First-principles data

When Y2Pd3ZnSi4 in P-4m2 (+2% biaxial strain in the (001) plane) is calculated with OFR2, the mean atomic volume is 17.1 Å³ per atom. When MoPbO4 in I4_1/a, No. 88 (at 16 gigapascals) is calculated with HSE06 hybrid DFT, the mean atomic volume is 12.9 Å³ per atom. Experiment gives MoPbO4 (I41/a) at ambient pressure a volume of 14.90 Å³/atom (diffraction). We ran r2SCAN meta-GGA on Ga2SbB2As5 in Imm2, No. 44 and found that its mean atomic volume is 19.8 Å³ per atom. When ZrGa3 in I4/mmm is calculated with DFT-LDA, the mean atomic volume is 16.4 Å³ per atom. In the lab, it shows a volume of 17.21 Å³/atom (diffraction). We ran PET-OMat-S (machine-learned potential) on Nb4Ir3Rh in Pmmm and found that its mean atomic volume is 16.2 Å³ per atom. When Ga9Mn3Y in C2/m, No. 12 (+3% [001] uniaxial strain) is calculated with r2SCAN meta-GGA (remark: doubtful), the mean atomic volume is 16.3 Å³ per atom. When Ag2ScO4 in I4_1/a, No. 88 (-1.5% [001] uniaxial strain) is calculated with r2SCAN meta-GGA, the mean atomic volume is 11.5 Å³ per atom. We ran N12 on Pb3Sn3S2Te4 in Pm, No. 6 (+0.5% [100] uniaxial strain) and found that its mean atomic volume is 30.9 Å³ per atom.